Calculated properties

- Cd4Te3S [Pmm2]: r²SCANh calculated band gap 1.43 eV
- NiWN₂ [P6₃/mmc, #194]: r²SCAN net magnetic moment μ 0.00 μB per atom
- BaTa₂O₆(211) surface [Fm3̄m, #225]: r²SCAN surface energy γ 1.11 J m-2
- MnSiN₂ [Pna2₁, #33]: r²SCAN mean atomic volume 10.7 A^3/atom [lab value: volume = 10.89 Å³/atom (diffraction)]
- GaSnTaO₆ [P4₂nm, #102]: r²SCAN0 mean atomic volume 11.0 A^3/atom
- Ag₂InAlTe₄ [I4̄2m, #121]: HSE06+D3 mean atomic volume 30.7 A^3/atom
- La₃NTe₃ [Cmce, #64]: r²SCAN+rVV10 mean atomic volume 30.6 A^3/atom
- Cs₁₆Ag₇Bi₈InBr₄₈ [R3, #146]: HSEsol calculated minimum direct band gap 2.26 eV, calculated band gap with SOC 1.80 eV, mass density 4.96 g/cc, decomposition energy (negative if stable) 24 meV atom⁻¹
- PdPtHg₂(111) surface [P4/mmm, #123], slab: large: r²SCAN energy of oxygen adsorption with the regularized-restored SCAN (r²SCAN) functional 1.84 eV, adsorption energy of OOH calculated with the r²SCAN functional 4.00 eV, ΔE(O*) − ΔE(OOH*) computed with r2SCAN -2.16 eV
- KZr₁₆Ge₁₆Sb₈Te₈ [Cmmm, #65], non-spin-polarized: r²SCAN+rVV10 formation enthalpy -0.81 eV/atom
- KNaBiS₂ [Pc, #7], neutral Bi-site vacancy (VBi): r²SCAN+rVV10 vacancy-induced change in total magnetic moment 1 μ_B
- foordite (SnNb₂O₆): HSE06 calculated band gap 2.45 eV [lab value: optical gap = 2.3 eV (powder, diffuse reflectance)]
- KAu [Pm3̄m, #221]: r²SCAN+rVV10 mass density 6.78 g/cc, decomposition energy (negative if stable) 35 meV atom⁻¹, energy of cohesion 2.60 eV/atom, density of states at the Fermi level 0.03 per eV per atom
- Zr₅N₆(112̄3) surface [P6₃/mmc, #194]: r²SCAN surface energy γ 2.07 J m-2
- YBiAsI₃ [P3, #143]: HSE06 calculated band gap 1.36 eV
- Ca7LaCr7SiO32 [I222]: r²SCAN+U formation enthalpy -2.53 eV/atom